First-principles data

We ran DFT-LDA on Cu3 Nb1 Ti1 [#107] (shear strain of +2.25% between the [110] and [001] directions) and found that its density of states within about 0.2 eV of the Fermi energy is 0.667 states/eV per atom and its largest atomic spin magnetic moment is 0.000 μ_B.

When a sheet of WSSe (+1.5% biaxial strain in its plane) is calculated with DFT (PBEsol), the mean nearest-neighbour (NN) spacing is 2.453 Å, the vertical distance between the top and bottom atoms is 3.208 Å, the smallest first-neighbour distance of selenium is 2.529 Å and the longest Se bond length in the first coordination shell is 2.529 Å.

When Ge3 N4 [#220] is calculated with hybrid DFT (HSE06), the computed smallest valence-to-conduction band gap at the same k-point is 3.119 eV.

We ran rev-vdW-DF2 on S1 Te7 Ti2 W2 [#8] and found that its E_form is -0.36 eV per atom.

When Mg5 Pb1 Se1 Te5 [#156] is calculated with DFT (PBE), the crystal density is 4.131 g/cm3, the mean nearest-neighbour (NN) spacing is 2.786 Å, the unit-cell edge length a is 4.571 Å, the lattice parameter c is 23.23 Å and the mean Mg-site bond distance (CN = 4) is 2.784 Å.

We ran GW (G₀W₀@PBE) on Al3 As2 Sb1 [#156] (+1.5% biaxial strain in (10-10), no Poisson relaxation) and found that its computed bandgap is 1.25 eV.

When rhombohedral Sb [R-3m] is calculated with SCAN (remark: doubtful), the density of states within about 0.4 eV of the Fermi energy is 0.219 states/eV per atom.

When N1 Nb1 [#186] is calculated with DFT (PBEsol), the E_form is -0.88 eV per atom. As measured, N1 Nb1 (phase not stated) has a formation enthalpy of -59 kcal/mol (298 K).

We ran SevenNet-0 (machine-learned potential) on Ge1 O8 Ti1 Zr2 [#8] (-2.4% equibiaxial strain in (010)) and found that its strain energy is 14.53 meV atom⁻¹ and its mean in-plane normal stress in the tension-positive convention is -7.391 GPa.

We ran DFT (PBE) on N2 Nb1 Ta1 [#156] and found that its density of states within about 0.2 eV of the Fermi energy is 0.255 states/eV per atom and its average band velocity magnitude at E_F is 3.321 10⁵ m/s.

We ran MACE-MPA-0 (machine-learned potential) on PbTiO3 [Amm2] (-2% biaxial strain in the (001) plane) and found that its strain energy is 9.956 meV atom⁻¹ and its mean in-plane normal stress in the tension-positive convention is -6.246 GPa.

We ran DFT (PBEsol) on Ti5Ge3 [P63/mcm] and found that its density of states within about 0.4 eV of the Fermi energy is 0.733 states/eV per atom.

When Ge1 Si1 [#25] is calculated with DFT (r2SCAN) (remark: without LO-TO splitting), the maximum zone-center phonon frequency (no LO-TO splitting) is 479 cm⁻¹. Experimentally, Si0.5Ge0.5 (diamond-type random alloy, Fd-3m) has a highest zone-centre phonon of 490 cm⁻¹ (film, 300 K, Raman scattering).

We ran DFT-LDA on Al1 Ga2 Mn2 [#65] and found that its density of states within about 0.2 eV of the Fermi energy is 0.670 states/eV per atom, its degree of spin polarisation around E_F is -29.11 % and its largest atomic spin magnetic moment is 2.565 μ_B.

When In2GaScP4 [P3m1] is calculated with DFT (PBEsol), the E_form is -0.39 eV per atom.

When Mn1 Nb1 O6 Sr2 [#139] is calculated with PBE+U, the E_form is -2.98 eV per atom.

We ran PBE+D3(BJ) on NbSnS4 [C2/m] (+0.8% biaxial strain in the (100) plane) and found that its unit-cell edge length a is 12.80 Å, its lattice constant b is 3.541 Å, its lattice parameter c is 6.497 Å, its crystal density is 4.439 g/cm3, its mean nearest-neighbour (NN) spacing is 2.494 Å and its smallest first-neighbour distance of sulfur is 2.462 Å.

We ran DFT (r2SCAN) on Ge2 Pb2 Y1 [#164] and found that its density of states within about 0.2 eV of the Fermi energy is 0.340 states/eV per atom.

We ran DFT (r2SCAN) on Ni1 Ru1 [#123] (remark: without LO-TO splitting) and found that its maximum zone-center phonon frequency (no LO-TO splitting) is 235 cm⁻¹.

We ran GW (G₀W₀@PBE) on cubic diamond (C) and found that its computed smallest valence-to-conduction band gap at the same k-point is 7.335 eV. Measurements on it find a smallest direct gap of 7.3 eV (diamond, 298 K).

When B5 Ga1 N6 [#189] (in the InB5N6 lattice) is calculated with DFT-LDA, the computed bandgap is 3.60 eV.

When As2 Ga3 In3 P4 [#8] is calculated with PBE+D3(BJ), the electron effective mass m* is 0.03 m0.

When Pb2CdSeTe2 [I4mm] (+1% biaxial strain in the (001) plane) is calculated with DFT (PBE), the strain energy is 1.732 meV atom⁻¹ and the mean in-plane normal stress in the tension-positive convention is 0.930 GPa.

We ran CHGNet 0.3.0 (machine-learned potential) on CoNiSi4 [R-3m] (-2% biaxial strain in the (10-10) plane) and found that its mean atomic volume is 12.9 Å3/atom.

When Co4TiAl3 [Im-3m] (on the lattice of Co4Al3Fe) is calculated with DFT (PBE), the magnetization M is 0.04 μ_B/atom.

When Ge2 Hf1 O8 Ti1 [#71] is calculated with DFT (r2SCAN), the mean atomic volume is 10.4 Å3/atom.

When hexagonal close-packed Li (+2% axial strain along [11-20] at fixed cross-section) is calculated with MEAM (force field) (remark: without LO-TO splitting), the maximum zone-center phonon frequency (no LO-TO splitting) is 247 cm⁻¹.

We ran DFT (PBEsol) on Ca2AgSn [Amm2] (+2.4% biaxial strain in the (100) plane) and found that its unit-cell edge length a is 4.719 Å, its lattice constant b is 4.001 Å, its lattice parameter c is 11.90 Å, its crystal density is 4.532 g/cm3, its mean nearest-neighbour (NN) spacing is 3.055 Å and its smallest first-neighbour distance of tin is 2.886 Å.

When LiHfZr2 [Pmm2] (-0.75% uniaxial strain along [001]) is calculated with PW91, the density of states within about 0.2 eV of the Fermi energy is 1.238 states/eV per atom and the average band velocity magnitude at E_F is 2.429 10⁵ m/s.

When Chevrel-phase Mo6PbS8 (+1.2% equibiaxial strain in (0001)) is calculated with DFT (PBEsol), the ε_⊥ (normal to the (0001) plane) is -0.565 %.

When Al2 Ga1 In1 N4 [#123] (4 GPa) is calculated with DFT (PBEsol), the mean atomic volume is 9.7 Å3/atom.

When a 2D sheet of Br1 Cl1 Ge4 P2 is calculated with hybrid DFT (HSE06), the computed bandgap is 1.67 eV.